We ran HSE06 on NbNiCo4 in F-43m and found that its net spin moment is 1.1 μ_B/atom.
When MgSm2Y in P4mm, no. 99 is calculated with PBEsol, the net spin moment is 3.3 μ_B/atom.
When CuMn2InS4 in I-42m, no. 121 (on the lattice of CuMn2InSe4) is calculated with r2SCAN+rVV10, the net spin moment is 0.0 μ_B/atom.
We ran r2SCAN+rVV10 on V2TiS5Te in P3m1, no. 156 and found that its net spin moment is 0.2 μ_B/atom.
When Ca2AlCoO5 in P1 is calculated with HSEsol (remark: not the ground state), the net spin moment is 0.3 μ_B/atom.
We ran PBEsol on EuZn2GaSi in I4mm, no. 107 and found that its net spin moment is 1.4 μ_B/atom.
When Fe4Al3 in I4/mmm, no. 139 (+4.5% uniaxial strain along [001]) is calculated with HSE06, the net spin moment is 1.6 μ_B/atom.
When Mn2CoGa in P4mm, no. 99 (on the lattice of Mn2CoAl) is calculated with PBEsol+SOC, the net spin moment is 1.7 μ_B/atom. Measurements on unstrained Mn2CoGa (F-43m) find a saturation moment per atom of 0.5125 μB (polycrystal, 5 K, SQUID VSM magnetisation).
We ran r2SCAN+SOC on L12 CrPt3 and found that its net spin moment is 0.8 μ_B/atom. Measurements on it find a saturation moment per atom of 0.63 μB (spontaneous magnetization).
When DyYTi4Co4 in Cmmm, no. 65 is calculated with r²SCAN, the net spin moment is 0.2 μ_B/atom.
When BaFeSeO6 in P312 is calculated with HSE06, the net spin moment is 0.2 μ_B/atom.
We ran PBEsol on VMn2 in C2/m (on the lattice of VMo2) (remark: doubtful) and found that its net spin moment is 1.2 μ_B/atom.